Pt3Zn4 in R-3m | PBEsol | atomic volume: 15.1 Å3/atom
rhombohedral BN, at 1.5 gigapascals | rVV10 | atomic volume: 8.8 Å3/atom [experiment: BN (F-43m) at ambient pressure: volume = 5.91 Å³/atom (diffraction)]
CuBi in Pmma, biaxial ε∥ = -1%, (001) plane | rev-vdW-DF2 | atomic volume: 21.6 Å3/atom
RuNi3Cu4 in Cmm2 | PBEsol | atomic volume: 11.3 Å3/atom
RbZnCoH6 in P312 | LDA | atomic volume: 10.6 Å3/atom
rhombohedral TbOF | PET-OMat-S (machine-learned potential) | atomic volume: 13.6 Å3/atom
ordered TiP0.5Sb0.5 in P63/mmc, -2% [11-20] uniaxial strain | LDA+SOC | atomic volume: 16.9 Å3/atom
Co6HfZrTiSi6 in Fmm2 | PET-OMat-S (machine-learned potential) | atomic volume: 13.3 Å3/atom
W2SO5 in P4mm | PBEsol (remark: doubtful: it relaxed to a cell whose proportions differ from the given one's by over 8%) | atomic volume: 17.6 Å3/atom
K2In2O2TeS in Pmm2 | r2SCAN | atomic volume: 26.7 Å3/atom
Ti2Ir2SiGe in P21/m, at 8 gigapascals | GAM | atomic volume: 14.1 Å3/atom
SnGe3P4 in C2/m | PET-OMAD-S+D3(BJ) (machine-learned potential) | atomic volume: 21.3 Å3/atom
BaSc2Se4O12 in P-1 | MACE-MPA-0 (machine-learned potential) | atomic volume: 16.8 Å3/atom
PbH3BrClF in Pnma, at 1 GPa | HSE06+D3(BJ) | atomic volume: 18.4 Å3/atom
La2PtLi in Pmc21 | PET-OMat-S (machine-learned potential) | atomic volume: 26.6 Å3/atom
CuAgAl2Te4 in Aem2 | PET-MAD-S 1.6 (machine-learned potential) | atomic volume: 29.2 Å3/atom